DFT results

| formula | space group | measured | theory | result |
|---|---|---|---|---|
| B1 tantalum carbide | - | shear modulus = 216 GPa (room-temperature experiment of Brown et al. 1966), Young's modulus = 560 GPa | DFT (PBEsol) | modulus of rigidity (G) 232 GPa; elastic modulus 570 GPa |
| Mn3Pd6Pb | P4/mmm | - | DFT (r2SCAN) | formation energy -0.45 eV per atom |